DFT results

compound, symmetry, case, method, remark, volume [Å^3/atom], expt.
ScGe3, No. 63, -, r²SCAN, -, 18, -
ilmenite-type LN, -, +2.25% uniaxial deformation along [1-100], PET-OMat-S (machine-learned potential), -, 12, unstrained LiNbO3 (R-3): volume 11.26 Å³/atom (diffraction)
InIr4Mg2Ge3, No. 115, -, HSE, -, 18, -
Be7HgS6Se2, No. 156, -, GGA-PBEsol, -, 16, -
La2Rh4FeAs3, P-4m2, -, r²SCAN, -, 18, -
strontium stannate (SrSnO3), No. 186, P = 15 GPa, HSE, -, 13, SrSnO3 (Pnma) at ambient pressure: volume 13.07 Å³/atom (diffraction)
Al5NbTi6, No. 10, P = 12 GPa, GGA-PBEsol, -, 15, -
Ru3V2, No. 139, -, r²SCAN, -, 14, -
AlIn2TeSe2, No. 8, -, HSE06+D3, -, 31, -
GaPd6Zr, No. 38, +1.5% biaxial strain parallel to (001), r²SCAN, -, 16, -
L12 TiAl3, Pm-3m, -3% uniaxial strain along [110], GGA-PBEsol, -, 15, -
BaSrZr2O6, Imm2, +1% uniaxial strain along [100], r²SCAN, -, 15, -
C10H24Cu2N4O8, No. 2, P = 0.5 GPa, r2SCAN+D3(BJ), not the ground state, 8, "C10H24Cu2N4O8 (P-1) at ambient pressure: volume 8.57 Å³/atom (123 K, diffraction)"
C4H8N2O3, No. 4, -, r2SCAN+D3(BJ), -, 8, "volume 8.03 Å³/atom (90 K, diffraction)"
Sn4La5, No. 12, -, r²SCAN, -, 33, Sn4La5 (Pnma): volume 32.83 Å³/atom (diffraction)
dititanium carbide (Ti2C), No. 164, -, HSE, -, 13, -